First-principles data

IrZr3Sc3Te2 in P-62m, No. 189 / r2SCAN / plasma frequency 2.90 eV / rms Fermi velocity 3.24 ×10⁵ m/s / resistivity times mean free path 19.4 ×10⁻¹⁶ Ω m² / lowest plasma frequency 1.77 eV / highest plasma frequency 4.35 eV / resistivity times mean free path along best axis 8.74 ×10⁻¹⁶ Ω m²
Pb2SrBr6 in C2/m, No. 12 / r2SCAN+SOC / valence spin splitting 0.00 meV / valence spin splitting coefficient α 0.00 eV Å / conduction spin splitting 0.00 meV / conduction spin splitting coefficient α 0.00 eV Å
Sn2MgCa2 in P4/mbm, No. 127 / r2SCAN / log moment slope with log volume -0.27 / hydrostatic bulk modulus 42.6 GPa
Ni4TiZr2Sb4 in Pm, No. 6 / r2SCAN / states at Fermi level with spin-orbit coupling 0.40 per eV per atom
ZrP2Se in Pm, No. 6 / r2SCAN+rVV10 / resistivity times mean free path along worst axis 825 ×10⁻¹⁶ Ω m²
Mn17Zr2 in Cm, No. 8 / r2SCAN / states at the Fermi level per eV per atom of its element (Zr 4d) 0.94 / states at the Fermi level per eV per atom of its element (Mn 3d) 0.50
orthorhombic WO2 in Pnma / r2SCAN+SOC / valence spin splitting 0.00 meV / valence spin splitting coefficient α 0.00 eV Å / conduction spin splitting 0.00 meV / conduction spin splitting coefficient α 0.00 eV Å
C5H8N4O4 in Cc, No. 9 / r2SCAN+rVV10 / bulk over shear modulus 2.85 / longitudinal sound speed 4.30 km/s / transverse sound speed 2.10 km/s / mean sound speed 2.36 km/s / Debye temperature 339 K / minimum lattice thermal conductivity 1.1 W/(m K)
C2H8N2 in P21/c / r2SCAN+rVV10 / volume 6.9 Å³/atom; vs lab value: volume 6.74 Å³/atom (296 K, diffraction)
Ga3IrSc3 in C2/m, No. 12 / r2SCAN / volume 18.8 Å³/atom
CoZn2K3F9 in P-3m1, No. 164 / r2SCAN+U / electron density of states mass 25 m_e / effective density of conduction states at 300 K 3.2e+21 per cm³ / distance to the next conduction band of its spin 0.20 eV / hole density of states mass 25 m_e / effective density of valence states at 300 K 3.2e+21 per cm³ / distance to the next valence band of its spin 0.00 eV
ZnAuPdHf in F-43m, No. 216 / r2SCAN / interband ε2 (3 eV) 7.2 / interband ε2 (5 eV) 8.2
IrScBiO6 in P-31c, No. 163 / r2SCAN / field gradient Vzz (Bi) -7.29 ×10²¹ V/m² / field gradient's asymmetry (Bi) 0.19 / quadrupole coupling size (Bi) 74.4 MHz / highest NQR line (Bi) 12.4 MHz / field gradient Vzz (Sc) 1.62 ×10²¹ V/m² / field gradient's asymmetry (Sc) 0.06
MnZnBaF6 in P312, No. 149 / r2SCAN+U / gap slope with pressure 1.4 meV/GPa / theoretical gap slope with log volume -0.08 eV / theoretical least direct gap slope with log volume -0.16 eV / log moment slope with log volume 0.00 / hydrostatic bulk modulus 62.0 GPa
W4Zr9B in P6_3/mmc, No. 194 / r2SCAN / states at Fermi level with spin-orbit coupling 0.69 per eV per atom / cohesive energy with spin-orbit coupling 6.32 eV/atom
HfPd2Si2 in I4/mmm / r2SCAN / reflectance (450 nm) 41 % / reflectance (550 nm) 50 % / reflectance (633 nm) 49 % / reflectance (650 nm) 49 %